Simulation summary

Crystal & Space group & System & experiment & Theory & Remark & Result \\
\hline
titanium(IV) selenide & Pbcn & -0.8% (001) biaxial strain & unstrained TiSe2 (P-3m1): band gap = 0.07 eV & r2SCAN meta-GGA & doubtful: the gap is so narrow that the bands may be crossed or inverted & computed bandgap energy 0.09 eV \\
Pd5AlGe & P4/mmm & - & - & r2SCAN meta-GGA & - & cell volume per atom 15.3 Å³/atom \\
LaAuGa2 & R-3m & - & - & DFT (PBEsol) & - & ρ(300 K) 30.8 μΩ-cm \\
B19 WIr & Pmma & -2.25% biaxial strain in the (010) plane & unstrained WIr (Pmma): volume = 14.78 Å³/atom (diffraction) & DFT (PBEsol) & - & cell volume per atom 14.3 Å³/atom \\
Y2CuGa & Fm-3m & - & - & HSE06 hybrid DFT & without LO-TO splitting & highest phonon wavenumber at q = 0 (without LO–TO splitting) 162 cm^-1 \\
InAl3P3As & Pmm2 & - & - & MN15 & - & computed bandgap energy 3.18 eV \\
SrMgO4 & C2 & - & - & WC & - & cell volume per atom 12.2 Å³/atom \\
BaIn2O4 & Fd-3m & at 6 gigapascals & - & r2SCAN meta-GGA & - & unit-cell edge length a 9.511 Å; mass density 6.653 g/cm3; mean nearest-neighbor separation 2.225 Å; minimum first-shell coordination distance d_min of O 2.194 Å; longest O–neighbour distance in the first coordination sphere 2.411 Å; relative change in volume ΔV/V_0 -4.375 % \\
zinc-blende BP & F-43m & - & band gap = 2.0 eV (298 K) & DFT-LDA & - & computed bandgap energy 1.18 eV \\
TiTaCu & P4/nmm & at 9 gigapascals & - & SevenNet-l3i5 (machine-learned potential) & without LO-TO splitting & highest phonon wavenumber at q = 0 (without LO–TO splitting) 262 cm^-1 \\
HgZn2SeTe2 & Imm2 & +1% uniaxial strain along [010] & - & HISS & - & computed direct gap E_g,dir 1.414 eV; elastic strain energy 0.570 meV/atom; uniaxial stress σ (positive in tension) 0.642 GPa \\
iron diboride & Pnma & at 15 gigapascals & FeB2 (P6/mmm) at ambient pressure: volume = 8.12 Å³/atom (diffraction) & DFT (PBEsol) & - & cell volume per atom 6.7 Å³/atom \\
SrSn2Ge2 & P-3m1 & - & - & PET-OMat-S (machine-learned potential) & - & G_H 17.99 GPa; Hill-averaged Young's modulus 47.00 GPa; elastic tensor component C11 66.01 GPa; elastic tensor component C12 46.52 GPa; elastic tensor component C13 19.89 GPa; elastic tensor component C33 64.37 GPa \\
BaSrAuSb & F-43m & - & - & HSE06 hybrid DFT & - & computed bandgap energy 0.93 eV \\
Ge6SeS5 & Cm & - & - & ωB97X & - & computed bandgap energy 3.63 eV \\
Y2PdPtAu2Ag2 & C222 & - & - & DFT (PBEsol) & - & mass density 12.46 g/cm3; mean nearest-neighbor separation 2.925 Å; unit-cell edge length a 5.850 Å; unit-cell parameter b 8.473 Å; c lattice constant 5.856 Å; Pd–neighbour distance averaged over the 12 closest atoms 2.950 Å \\
RuPtGa2 & P4/mmm & - & - & HSE06 hybrid DFT & - & elastic tensor component C13 169.3 GPa; elastic tensor component C33 302.7 GPa; elastic tensor component C44 69.60 GPa; Hill-averaged Poisson ratio 0.336; polycrystalline P-wave velocity 4.995 km/s; polycrystalline shear wave velocity 2.483 km/s \\
MnSeF & P3m1 & - & - & HSEsol & - & magnetic moment 1.33 μB per atom \\
AgNiP & P4/nmm & - & - & HSE06 hybrid DFT & - & formation energy per atom -0.12 eV/atom \\
Ti3CuRh2 & P4/mmm & - & - & HSE06 hybrid DFT & - & cell volume per atom 14.5 Å³/atom \\
K4InI3Br2 & C2/m & - & - & r2SCAN meta-GGA & - & cell volume per atom 41.1 Å³/atom \\
Ta2PtAl3 & P63/mmc & - & - & HSEsol+SOC & - & DOS near E_F (about ±0.4 eV) 0.298 states/eV per atom \\
ScGa3Se2Te4 & R3m & cell parameters taken from ScSb3Se2Te4 & - & rVV10 & - & DOS near E_F (about ±0.2 eV) 0.522 states/eV per atom \\
HfGaZn & Imma & - & - & HISS & - & DOS near E_F (about ±0.2 eV) 0.400 states/eV per atom \\